Calculated properties

| compound | symmetry | functional | atomic volume [Å3/atom] | experiment |
|---|---|---|---|---|
| monoclinic Mg$_{7}$MnGa$_{8}$Al$_{8}$O$_{32}$ | C2 | r2SCAN | 9.7 | - |
| K4BaY6S12 | C2/m | r2SCAN+rVV10 | 26.7 | - |
| orthorhombic Sc-Cu-Al compound ScCu$_{3}$Al$_{2}$ | Cmmm | r2SCAN | 14.7 | - |
| BiO2 | P21/c | r2SCAN | 14.8 | BiO2 (P21/m): volume = 23.80 Å³/atom (298 K, diffraction) |
| orthorhombic scandium indium aluminum oxide ScInAl$_{2}$O$_{6}$ | Pmc2$_{1}$ | r2SCAN | 9.5 | - |
| NaMgAuSnO₄ | P2₁/c | r2SCAN | 12.3 | - |
| triclinic Nd(NH$_{2}$SO$_{3}$)$_{3}$·2H$_{2}$O | P$\bar{1}$ | r2SCAN+D4 | 10.1 | - |
| orthorhombic yttrium hafnium nitride Y$_{3}$HfN$_{4}$ | Cmmm | r2SCAN | 13.7 | - |
| orthorhombic BaLaTi$_{2}$O$_{5}$N | Pmc2$_{1}$ | HSE06 | 12.4 | - |
| hexagonal Sr-Au compound SrAu$_{2}$ | P6/mmm | r2SCAN+rVV10 | 24.8 | SrAu2 (Imma): volume = 24.15 Å³/atom (diffraction) |
| CrNb10VAsTe15 | Pm | r2SCAN | 26.0 | - |
| monoclinic samarium cobalt hafnium oxide Sm$_{2}$CoHfO$_{6}$ | P2$_{1}$/c | r2SCAN+U+rVV10 | 12.5 | - |
| monoclinic vanadium oxide VO$_{2}$ | C2/m | r2SCAN+U | 12.0 | VO2 (P21/c): volume = 9.84 Å³/atom (diffraction) |
| orthorhombic barium strontium silicide BaSrSi$_{4}$ | Pnma | HSEsol | 26.3 | - |
| trigonal cesium bismuth hafnium nitride CsBi$_{6}$Hf$_{15}$N$_{12}$ | P$\bar{3}$1m | r2SCAN | 17.9 | - |
| orthorhombic Ti-Tc-Co compound Ti$_{3}$Tc$_{3}$Co | Cmcm | r2SCAN | 14.3 | - |